r²SCAN gives Cd₅S₄Se (1 0 0) (space group I4̄, No. 82) (18.6 Å film) an electron affinity of 4.97 eV. EAM (force field) gives Ta3WMo2 (space group Cmmm) a minimum optical phonon frequency ω_min at the Γ point (imaginary modes negative) of 109.0 1/cm. CHGNet 0.3.0 (machine-learned potential) predicts that Ti₃Ga (1 0 0) (space group Pmmn, No. 59) (6.9 Å film) has an E_surf of 1.11 J/m^2. r²SCAN predicts that a neutral Te vacancy defect (next to 3 Sb) in a sheet of ScSbSe₂Te (30-atom cell) has a geometric thickness (center to center of the outermost atoms) of 6.843 Å, an average outward displacement of the defect's nearest neighbors of -0.178 Å and a largest atomic shift in the host crystal of 0.377 Å. HISS predicts that Sc₃Cu (0 0 1) (space group Pnma, No. 62) (9.0 Å film) has an E_vac − E_F of 3.86 eV. LMBJ predicts that Cl substituting for O in BaZnOS (space group P3m1) (1 in 9) has a calculated largest spacing between adjacent energy levels near the Fermi level of 3.471 eV and a calculated E_LUMO − E_HOMO of 0.000 eV. As measured, undoped BaZnOS (Cmcm) has a band gap of 3.9 eV (powder, diffuse reflectance). r2SCAN+rVV10 predicts that a neutral Se vacancy defect (site 2 of 3) in Ga₄Se₃S (space group C2/m, No. 12) (32-atom cell, from the pure elements) has a formation enthalpy of 3.28 eV. LDA gives Ir₃RhSi₄ (space group Pm, No. 6) a D(E) averaged from about 0.4 eV below to about 0.4 eV above E_F of 0.374 states/eV per atom.